As measured, unstrained SrFeO3 (Pm-3m) has a saturation moment per atom of 0.7 μB (in a saturating field, 4 K, pulsed-field magnetization along [111]).
Q: What does r2SCAN+rVV10 give for cubic perovskite strontium ferrate(IV) (+4.5% [001] uniaxial strain, lateral dimensions fixed)?
A: The net magnetic moment is 0.80 μB/atom.

Q: What does r²SCAN give for VFe4 [I4/mmm] (remark: doubtful)?
A: The net magnetic moment is 1.63 μB/atom.

Q: What does v2-sregTM give for Fe1 V2 Zn5 [C222] (in the V₂AlZn₅ lattice)?
A: The net magnetic moment is 0.21 μB/atom.

Task: estimate the SOGGA result for vanadium ditelluride (VTe₂) [P6̄m2] (biaxially strained by -1% in the (0001) plane).
Answer: net magnetic moment 0.29 μB/atom

Q: What does r2SCAN+D3(BJ) give for S5 Te3 V3 Zr1 [P3m1] (in the Hf₃ZrS₅Te₃ lattice)?
A: The net magnetic moment is 0.29 μB/atom.

Q: What does GGA-PBEsol give for C1 Cr2 Sn1 [P6₃/mmc] (in the V₂CSn lattice)?
A: The net magnetic moment is 0.50 μB/atom.

Task: estimate the PBEsol+SOC result for CdIrF6 [R-3].
Answer: net magnetic moment 0.04 μB/atom

Task: estimate the r²SCAN result for Mg1 Rh3 V2 [P4/mmm].
Answer: net magnetic moment 0.35 μB/atom

Q: What does GGA-PBEsol give for H6 Na3 V1 [R3̄] (in the Na₃CrH₆ lattice)?
A: The net magnetic moment is 0.20 μB/atom.

Q: What does r²SCAN give for FeCo2NiB2 [Fmm2]?
A: The net magnetic moment is 0.94 μB/atom.

Q: What does PBEsol+SOC give for ordered V₃Al₀.₅Ga₀.₅ [Pm3̄] (in the V₆AlSn lattice)?
A: The net magnetic moment is 0.25 μB/atom.

Task: estimate the rVV10 result for ReTiMo2Te8 [Pmm2].
Answer: net magnetic moment 0.02 μB/atom

Task: estimate the WC result for Mn3 Nb2 Si1 [R3̄m].
Answer: net magnetic moment 0.44 μB/atom

Task: estimate the TASK result for ZnV2O4 [Fd-3m] (remark: not the ground state).
Answer: net magnetic moment 0.57 μB/atom

Q: What does GGA-PBEsol give for Ca1 Co1 Ge2 Mn1 [I4̄m2] (biaxially strained by +0.5% in the (001) plane)?
A: The net magnetic moment is 0.46 μB/atom.

Task: estimate the HSE03 result for tau-manganese aluminum [P4/mmm] (-2.4% equibiaxial strain in (110), other strain components zero).
Answer: net magnetic moment 1.80 μB/atom